Crystal & Symmetry & Case & Theory & Result & experimental value \\
\hline
Sn5CuO6 & #99 & oxygen-site nitrogen (site 1 of 3), 16.7% N & rev-vdW-DF2 & lattice constant a 3.835 Å; c-axis lattice parameter 13.61 Å; average bond length at the dopant site (2 nearest neighbors) 1.955 Å; relative variation of the volume per atom -2.580 % & - \\
Ir3RuO8 & #65 & oxygen-site fluorine (site 3 of 3), 12.5% F & GGA-PBE & lattice constant a 6.400 Å; unit-cell parameter b 6.551 Å; c-axis lattice parameter 6.359 Å; average bond length at the dopant site (3 nearest neighbors) 2.112 Å; relative variation of the volume per atom 2.413 % & - \\
ordered Sn0.5Ge0.5Se2 & #82 & tin-site iron, 1 in 5 & GGA-PBE & lattice constant a 6.172 Å; c-axis lattice parameter 9.800 Å; average bond length at the dopant site (4 nearest neighbors) 2.334 Å; relative variation of the volume per atom -2.814 % & - \\
CsCrS2 & R-3m & - & r²SCAN & lattice constant a 3.719 Å; c-axis lattice parameter 23.17 Å & - \\
8H-ZnS & - & sulfur-site selenium (site 4 of 4), 1 in 24 & GGA-PBE & lattice constant a 3.857 Å; c-axis lattice parameter 25.23 Å; average bond length at the dopant site (4 nearest neighbors) 2.452 Å; relative variation of the volume per atom 0.629 % & - \\
GaNi6Si & #123 & - & DFT-LDA & lattice constant a 3.459 Å; c-axis lattice parameter 6.917 Å; mass density 9.026 g cm⁻³; average nearest-neighbor distance 2.418 Å; avg. distance from Ga to its 12 NNs 2.471 Å & - \\
GaP & #156 & - & GGA-PBE & lattice constant a 3.883 Å; c-axis lattice parameter 6.391 Å & - \\
NiCo2Fe & #123 & nickel-site zinc, 12.5% Zn & GGA-PBE & lattice constant a 3.540 Å; c-axis lattice parameter 3.560 Å; average bond length at the dopant site (12 nearest neighbors) 2.534 Å; relative variation of the volume per atom 0.688 % & - \\
C & R-3m & N substituting for C, under +0.5% of biaxial strain in the (111) plane, 1 in 32 & GGA-PBEsol & lattice constant a 2.528 Å; c-axis lattice parameter 6.155 Å; average bond length at the dopant site (4 nearest neighbors) 1.592 Å; relative variation of the volume per atom 0.057 % & - \\
Sn2CGe & P3m1 & Bi substituting for Ge, 1 in 9 & GGA-PBE & lattice constant a 3.968 Å; c-axis lattice parameter 6.778 Å; average bond length at the dopant site (4 nearest neighbors) 2.855 Å; relative variation of the volume per atom 2.260 % & - \\
InMo3Te3 & #176 & - & GGA-PBEsol & lattice constant a 9.321 Å; c-axis lattice parameter 4.563 Å & a = 9.38, c = 4.58 Å \\
BiSbSeTe2 & #6 & - & r2SCAN+D3(BJ) & lattice constant a 7.366 Å; unit-cell parameter b 4.259 Å; c-axis lattice parameter 10.49 Å; cell angle beta (conventional cell) 102.7 degrees & - \\
layered NbLiO2 & - & - & r²SCAN & lattice constant a 2.903 Å; c-axis lattice parameter 10.41 Å & a = 2.921, c = 10.459 Å (diffraction) \\
Fe3Pd & #225 & - & GGA-PBEsol & lattice constant a 5.839 Å; mass density 9.139 g cm⁻³; average nearest-neighbor distance 2.529 Å; min. internuclear distance 2.529 Å & - \\
ordered In0.5Ga0.5Se & #123 & selenium-site antimony (next to 4 Ga and 2 In), 1 in 16 & GGA-PBE & lattice constant a 4.078 Å; c-axis lattice parameter 5.777 Å; average bond length at the dopant site (6 nearest neighbors) 2.925 Å; relative variation of the volume per atom 0.798 % & - \\
TaHf3S3Se5 & - & two-dimensional crystal & DFT-LDA & lattice constant a 3.553 Å; unit-cell parameter b 12.32 Å; geometric thickness (center to center of the outermost atoms) 3.271 Å & - \\
NiYSi3 & #65 & - & GGA-PBEsol & lattice constant a 3.893 Å; unit-cell parameter b 20.88 Å; c-axis lattice parameter 3.919 Å; mass density 4.834 g cm⁻³; average nearest-neighbor distance 2.386 Å; min. internuclear distance 2.237 Å & a = 3.93, b = 21.021, c = 3.96 Å (single crystal, single-crystal X-ray diffraction, on the paper's own axes) \\
BeGePAs & #160 & - & GGA-PBEsol & lattice constant a 3.745 Å; c-axis lattice parameter 18.14 Å & - \\
ordered In0.5Sc0.5N & #123 & scandium-site lead, 1 in 8 & GGA-PBEsol & lattice constant a 3.250 Å; c-axis lattice parameter 4.633 Å; average bond length at the dopant site (6 nearest neighbors) 2.433 Å; relative variation of the volume per atom 2.497 % & - \\
marcasite-type RuAs2 & Pnnm & Ir substituting for Ru, 1 in 8 & GGA-PBE & lattice constant a 5.488 Å; unit-cell parameter b 6.234 Å; c-axis lattice parameter 3.024 Å; average bond length at the dopant site (6 nearest neighbors) 2.509 Å; relative variation of the volume per atom 0.421 % & - \\
NbScSi4 & #139 & niobium-site tungsten, 1 in 4 & GGA-PBEsol & lattice constant a 5.079 Å; c-axis lattice parameter 7.883 Å; average bond length at the dopant site (8 nearest neighbors) 2.628 Å; relative variation of the volume per atom -0.903 % & - \\
Sc2AlN3 & #71 & - & GGA-PBE & lattice constant a 3.085 Å; unit-cell parameter b 4.466 Å; c-axis lattice parameter 9.237 Å; mass density 4.147 g cm⁻³; average nearest-neighbor distance 2.141 Å; min. internuclear distance 2.106 Å & - \\
AuSbTe2 & #160 & gold-site lead, 1 in 7 & GGA-PBEsol & lattice constant a 4.164 Å; c-axis lattice parameter 21.71 Å; average bond length at the dopant site (6 nearest neighbors) 3.084 Å; relative variation of the volume per atom 2.676 % & - \\
Ta2AgLiO6 & #146 & tantalum-site molybdenum (site 1 of 2), 1 in 8 & GGA-PBEsol & lattice constant a 5.336 Å; c-axis lattice parameter 13.82 Å; average bond length at the dopant site (6 nearest neighbors) 1.952 Å; relative variation of the volume per atom -0.451 % & - \\